GaAlO3 in Cm, -2.4% biaxial strain in the (100) plane, other dimensions held
functional: DFT-PBE
calculated E$_{gap}$: 3.64 eV
observed: GaAlO3 (alloy, R-3c): band gap = 6.45 eV (film, XPS energy-loss onset)

ordered BaZr$_{0.5}$Ti$_{0.5}$O$_3$ in Fm$\bar{3}$m, (001) plane strained biaxially by +0.5%
functional: GW (G₀W₀@PBE)
calculated minimum direct band gap: 3.746 eV

ordered Zr$_{0.5}$Hf$_{0.5}$O$_2$ in P$\bar{4}$m2
functional: DFT-r2SCAN
calculated E$_{gap}$: 4.84 eV

ordered CsSnCl$_{1.5}$I$_{1.5}$ in P$\bar{4}$m2
functional: HSE06@PBE
calculated minimum direct band gap: 0.610 eV

WGeSi in Cm, +1.2% uniaxial strain along [100]
functional: DFT-PBEsol
average volume per atom: 14.3 A^3/atom

YNbO$_4$ in P2$_1$, P = 1.5 GPa
functional: DFT-r2SCAN
calculated minimum direct band gap: 3.236 eV
observed: YNbO4 (C2/c) at ambient pressure: band gap = 4.4 eV (transmittance)

Ga$_2$AlP$_3$ in P3m1
functional: HSEsol
calculated minimum direct band gap: 2.621 eV

ZrTaCSi in R3m, P = 8 GPa
functional: DFT-PBE
average volume per atom: 14.5 A^3/atom

anatase TiO$_2$ in I4$_1$/amd
functional: DFT-r2SCAN
cell parameter a: 3.778 Å
c: 9.584 Å
calculated density: 3.878 g/cm³
mean nearest-neighbour distance: 1.933 Å
minimum first-shell distance around Ti: 1.933 Å
maximum first-shell bond length around titanium: 1.986 Å
observed: a = 3.776, c = 9.486 Å (anatase), density = 3.9 g/cm³ (anatase)

Ru2Ir2Co in R3m
functional: DFT-r2SCAN
remark: doubtful: it includes the strain energy of another functional's geometry
E$_{form}$: 0.07 eV atom⁻¹

Cu2S in Cmcm
functional: PBEsol+U
average volume per atom: 16.0 A^3/atom
observed: Cu2S (P43212): volume = 15.02 Å³/atom (diffraction)

S in R$\bar{3}$m
functional: DFT (LDA)
remark: doubtful: it includes the strain energy of another functional's geometry
energy difference ΔE with respect to the Pm$\bar{3}$m phase: -4.66 meV per atom